Computed values

MnIr2Al3 (space group P4/mmm)
functional: r2SCAN meta-GGA
remark: doubtful
formation energy: -0.81 eV/atom

C7H10N2O2 (space group P-1), under 2 GPa
functional: rVV10
lowest optical phonon at the zone centre (negative if imaginary): 77.75 cm⁻¹

cubic Na3SbSe4
functional: SevenNet-l3i5+D3(BJ) (machine-learned potential)
formation energy: -0.76 eV/atom

Mg2Cu2BiSb (space group P-4m2)
functional: HSE06 hybrid DFT
lowest optical phonon at the zone centre (negative if imaginary): 50.53 cm⁻¹

ordered Ge0.5Sn0.5Te (space group P4/mmm), strained +1.5% in shear between [001] and [110]
functional: r2SCAN meta-GGA
reflectance at 589 nm: 70.98 %
refractive index at 589 nm: 3.472
extinction coefficient at 589 nm: 5.278
refractive index at 193 nm: 1.581
extinction coefficient at 193 nm: 1.397

Ag6ZnGa (space group P-6m2), under 9 GPa
functional: DFT (PBEsol)
remark: doubtful: two programs disagree under PBEsol
refractive index at 193 nm: 1.048

Pb3HgTe4 (space group P4/mmm)
functional: BLYP
density of states within about 0.2 eV of the Fermi level: 0.454 states/eV per atom

La5V2O12 (space group C2/m), spins alternating (110) planes
functional: r2SCAN meta-GGA
density: 5.759 g/cm³
mean distance to the nearest neighbour: 2.102 Å

Te4As3PSe2 (space group Cm), on the lattice of Te4As3PS2
functional: MN12-SX
calculated band gap: 0.73 eV

Na2ZnSnSe4 (space group I-42m), at 2 GPa
functional: WC
mean electron effective mass: 0.41 m_e

CTe2 (space group P42/mnm)
functional: CHGNet 0.3.0+D3(BJ) (machine-learned potential)
volume: 33.9 Å³/atom

TaMoRuCo4Rh (space group Amm2), uniaxial strain ∥ [100]: -1.5%
functional: HISS
density of states within about 0.2 eV of the Fermi level: 0.346 states/eV per atom

Cs2AlH5 (space group P4/mmm)
functional: r2SCAN+SOC
volume: 19.9 Å³/atom

Sc4Ag4Te7Se (space group R3m)
functional: DFT-LDA
remark: doubtful
hole mass (harmonic mean over directions): 0.429 m_e

HfPdAgAl (space group P-43m)
functional: HSE06 hybrid DFT
calculated band gap: 0.00 eV

CsKLaBiSe4 (space group P2/m)
functional: HSE06 hybrid DFT
calculated band gap: 2.38 eV

wurtzite ZnTe (space group P63mc), +3% biaxial strain in the (11-20) plane
functional: HSEsol
calculated smallest direct gap: 1.635 eV
observed: ZnTe (P63mc): band gap = 2.3 eV (nanostructure, micro-photoluminescence of single nanowires at room temperature)

ordered Rb0.5Na0.5CuH2 (space group F-43m)
functional: DFT (PBEsol)
hole mass (harmonic mean over directions): 0.542 m_e

LaVO3 (space group Imma)
functional: HSE06 hybrid DFT
volume: 12.0 Å³/atom
observed: LaVO3 (Pnma): volume = 12.08 Å³/atom (diffraction)

SnHfS2Se2, sheet
functional: r2SCAN meta-GGA
ionization energy: 6.26 eV

Mg3Pb4S7 (space group R-3m), strained +2.25% in shear between [1-100] and [0001]
functional: PET-MAD-S 1.6 (machine-learned potential)
energy relative to the unstrained cell: 1.679 meV/atom
shear stress: 1.037 GPa

NbO2 (space group I41/amd), -1.5% (001) biaxial strain
functional: MACE-MPA-0 (machine-learned potential)
energy relative to the unstrained cell: 9.163 meV/atom
mean in-plane stress, positive in tension: -7.903 GPa

N (space group P63/mmc)
functional: HSE06+D3
remark: doubtful: two programs disagree under rev-vdW-DF2
lattice constant c: 7.424 Å
observed: a = 4.039, c = 6.67 Å (β, hexagonal, 35 K)

VAu2 (space group Cmcm), -0.5% (001) biaxial strain
functional: PET-OMat-S (machine-learned potential)
remark: doubtful
energy relative to the unstrained cell: 0.739 meV/atom
mean in-plane stress, positive in tension: -1.446 GPa

Ca2PtAu (space group Amm2), uniaxial strain ∥ [100]: +1.2%
functional: r2SCAN meta-GGA
volume: 23.9 Å³/atom

W3Si4 (space group I4/mmm)
functional: rev-vdW-DF2
remark: doubtful: it includes the strain energy of another functional's geometry
formation energy: -0.28 eV/atom

Ag6Cu2Zn (space group Fmmm)
functional: r2SCAN meta-GGA
bulk modulus: 113 GPa

In2Ga2BAs5 (space group Cm), uniaxial [100] strain of +2%, laterally clamped
functional: HSE06 hybrid DFT
mean distance to the nearest neighbour: 2.361 Å
shortest distance from In to its first shell of neighbours: 2.581 Å
longest distance from In to its first shell of neighbours: 2.673 Å

Rh3Ni3Ru2Al8 (space group P4/mmm), +0.5% biaxial strain in the (001) plane
functional: DFT (PBEsol)
volume: 12.7 Å³/atom

RbPbBr3 (space group R-3c)
functional: r2SCAN meta-GGA
calculated band gap: 2.50 eV

NaFeH3 (space group P63/mmc), magnetic ordering: 90° spiral
functional: r2SCAN meta-GGA
remark: doubtful: the result may have an error that comes from the set-up or the analysis
largest spin moment on one atom: 1.567 μB

Hf2Si (space group I4/mcm), +3% uniaxial strain along [100], other dimensions held
functional: WC
density of states within about 0.2 eV of the Fermi level: 0.421 states/eV per atom